DFT results

In experiments on TiPd3 (Pm-3m), the volume is 13.94 Å³/atom (diffraction). SCAN gives D024 TiPd3 [P63/mmc] a volume of 14.6 Å³/atom.
Measurements on SbF3 (Ama2) find a volume of 16.76 Å³/atom (diffraction). r²SCANh gives SbF₃ (antimony(III) fluoride) [No. 40] a volume of 16.4 Å³/atom.
HSE06 hybrid DFT gives Ir3Ge7-type molybdenum antimonide a magnetic moment of 0.00 μB/atom.
Measurements on Na2B4O7 (P-1) find a formation enthalpy of -3291 kJ/mol (triclinic, 298 K). PET-MAD (a learned potential that was trained on r²SCAN), at its own relaxed structure and not DFT's gives α-anhydrous borax [No. 2] a formation energy of -2.54 eV/atom.
In the lab, LiAlSi2O6 (C2/c) shows a formation enthalpy of -3055 kJ/mol (α-spodumene). PBE+D3 predicts that LiAlSi₂O₆ [No. 15] has a formation energy of -2.83 eV/atom.
As measured, VO (Fm-3m) has a formation enthalpy of -430.95 kJ/mol (298 K). PBE+D3 predicts that cubic vanadium monoxide has a formation energy of -1.67 eV/atom.
As measured, SnO (P4/nmm) has c = 4.816 Å (litharge type (B10)). DFT (PBE) gives alpha-SnO [P4/nmm] a lattice constant c of 5.074 Å.
DFT (PBEsol) predicts that RuIn₃ [No. 136] has a volume of 22.0 Å³/atom.